First-principles data

TaNbSb2 in Cc | DFT-PBEsol | calculated band gap 0.0 eV
ordered Sc₀.₇₅In₀.₂₅N in #166, -1.5% [11̄00] uniaxial strain | WC | calculated band gap 0.5 eV
C in Fd-3m | hybrid DFT (HSE06) | calculated band gap 5.4 eV [experiment: band gap = 5.47 eV (diamond II)]
WS₂, sheet, using the WSe₂ cell parameters | DFT (r2SCAN) | calculated band gap 0.9 eV
NbHf₄ in #164, under 2 GPa pressure | AM05 | calculated band gap 0.0 eV
MoHfSe₂Te₂, sheet | HSEsol | calculated band gap 0.0 eV
AlBN₂ in #44, +1.6% [010] uniaxial strain | hybrid DFT (HSE06) | calculated band gap 3.6 eV
AgLiCO₃ in #1, ordering with P1 symmetry, 67% of pairs unlike | HSE06@PBE | calculated band gap 3.4 eV
ordered W₀.₅Mo₀.₅Te₂ in #187 | hybrid DFT (HSE06) | calculated band gap 1.0 eV
bcc Sc | DFT (r2SCAN) | calculated band gap 0.0 eV [experiment: Sc (P63/mmc): band gap = 0 eV (a metal, no gap)]
ScLuO₃ in #160, using the InScO₃ cell parameters | mBJ | calculated band gap 4.6 eV
ordered Hf₀.₅Zr₀.₅O₂ in #59, ε_biax = -1.6% in the (001) plane | GLLB-SC | calculated band gap 7.5 eV
Ba2ZrSnO6 in P4/mmm, +1% biaxial strain in the (001) plane, other dimensions held | HSE06@PBE | calculated band gap 3.8 eV [experiment: unstrained BaZr0.5Sn0.5O3 (alloy, Pm-3m): band gap = 4.2 eV (UV-vis diffuse reflectance at room temperature)]
Al₄TiLa in #191 | DFT-PBEsol | calculated band gap 0.0 eV
In₃Sc₂YN₆ in #12, (010)-plane biaxial strain: +1.5%, cell clamped out of plane | DFT-PBE | calculated band gap 1.7 eV
LuSbAs in #5 | rSCAN | calculated band gap 0.0 eV